Simulation summary

formula & symmetry & measured & theory & average volume per atom [Å^3/atom] \\
\hline
BaPd$_{2}$InSb & #129 & - & r²SCAN+rVV10 & 24.3 \\
Fe$_{2}$AuAl & #139 & - & r2SCAN & 13.8 \\
Ni$_{2}$AgGa & #123 & - & r2SCAN & 12.8 \\
Nd3Ir & Pnma & - & r2SCAN & 29.9 \\
Ce$_{2}$IrIn$_{8}$ & #123 & volume 24.19 Å³/atom (298 K, diffraction) & r2SCAN & 24.5 \\
Hg$_{5}$At$_{2}$ & #12 & - & r²SCAN+rVV10 & 32.1 \\
Ba2LaSnSe5 & Cmc21 & - & r²SCAN+rVV10 & 31.4 \\
EuHf(SO$_{4}$)$_{3}$ & #161 & - & r2SCAN & 16.4 \\